formula, space group, case, theory, remark, result, experiment
monoclinic ordered Sn0.5Ge0.25Si0.25O2, C2/m, -, DFT (PBEsol), -, harmonic mean of the directional hole effective masses 1.360 m₀, -
trigonal BaI2 (barium iodide), P-3m1, -, r²SCAN+D3(BJ), -, energy difference ΔE with respect to the P-62m phase 86.97 meV atom⁻¹, -
monoclinic InGa5P6 (indium gallium phosphide), Cm, "+3% (001) biaxial strain, out-of-plane dimension fixed", DFT (PBE), -, theoretical Eg 0.67 eV, -
Zn2SeTe, P3m1, -, DFT (PBE), -, Debye characteristic temperature from elastic data 234.7 K, -
NaLaHf2O6, I-42m, -, DFT (r2SCAN), doubtful, effective mass of electrons 1.26 m₀, -
monoclinic ordered In0.25Al0.75P0.5As0.5, Pm, biaxially strained by +2.4% in the (001) plane, MS2, -, harmonic mean of the directional hole effective masses 0.246 m₀, -
rhombohedral Mn2CoNiSb2 (manganese cobalt nickel antimonide), R3m, -, PW91, -, mean density of states in a window of roughly ±0.2 eV centred on EF 0.373 states/eV per atom; spin polarisation in the vicinity of the Fermi level 90.56 %; largest atomic spin magnetic moment 3.446 μ_B, -
monoclinic S4Te4TiW3, Pm, -, r²SCAN+D3(BJ), -, heat of formation -0.57 eV atom⁻¹, -
Sb2Te3, R-3m, "+1.5% uniaxial strain along [11-20], other dimensions held", DFT-LDA, -, lowest zone-center optical phonon frequency (negative if imaginary) 50.43 cm⁻¹, -
monoclinic ScCu3Al2O6 (scandium copper aluminum oxide), C2/m, -, DFT (r2SCAN), -, theoretical Eg 2.38 eV, -
trigonal SrMg2Sb2 (strontium magnesium antimonide), P-3m1, -, DFT (r2SCAN), doubtful: it includes the strain energy of another functional's geometry, heat of formation -0.93 eV atom⁻¹, -
Ga6AlP2As5, Cm, -, PET-OMAD-S (machine-learned potential), -, atomic volume 22.0 A^3/atom, -
trigonal CPbPtSn, P3m1, -, DFT (PBEsol), -, mean density of states in a window of roughly ±0.2 eV centred on EF 0.454 states/eV per atom, -
cubic Sn (tin), Pm-3m, -, SevenNet-0 (machine-learned potential), -, atomic volume 29.5 A^3/atom, "Sn (I41/amd): volume = 27.06 Å³/atom (298 K, diffraction)"
trigonal Cu7GeSi, P3m1, -, r²SCAN+rVV10, doubtful: it includes the strain energy of another functional's geometry, heat of formation 0.02 eV atom⁻¹, -
MoReS4, -, sheet, DFT (PBEsol), -, lattice constant a 3.082 Å; lattice parameter b 5.460 Å; mean nearest-neighbour distance 2.377 Å; thickness between the outermost atoms 3.291 Å, -
2H-Si0.5Ge0.5, -, -, PW91, -, isotropic shear modulus μ (Hill approximation) 53.48 GPa; E_Hill 129.3 GPa; energy difference ΔE with respect to the I-4m2 phase 25.59 meV atom⁻¹; isotropic Poisson ratio (VRH) 0.209; Vickers hardness predicted by an empirical model 8.076 GPa, -
tetragonal KMgSb (potassium magnesium antimonide), P4/nmm, biaxially strained by -4.5% in the (001) plane, DFT-LDA, -, static k value 11.4, -
trigonal HfO2 (hafnium oxide), P3_121, -, AM05+U, -, atomic volume 24.3 A^3/atom, HfO2 (P21/c): volume = 11.53 Å³/atom (diffraction)
K2NiF4-type calcium orthogermanate, -, at a pressure of 5 GPa, HSE03, -, theoretical minimum direct band gap 5.660 eV, -
TiSnS4 (titanium tin sulfide), -, "freestanding sheet, under an in-plane biaxial strain of -2.4%", WC, -, electron work function 6.06 eV, -
monoclinic CaNiCl5 (calcium nickel chloride), C2/c, -, PET-OMat-S (machine-learned potential), -, isotropic shear modulus μ (Hill approximation) 9.88 GPa; E_Hill 26.38 GPa, -
GaAl2N3, P3m1, P3m1 order with 33% unlike pairs, DFT-LDA, -, heat of formation -1.43 eV atom⁻¹, -
K4AgAuBi2, C2/m, -0.5% biaxial strain in the (100) plane, DFT (PBE), -, atomic volume 36.4 A^3/atom, -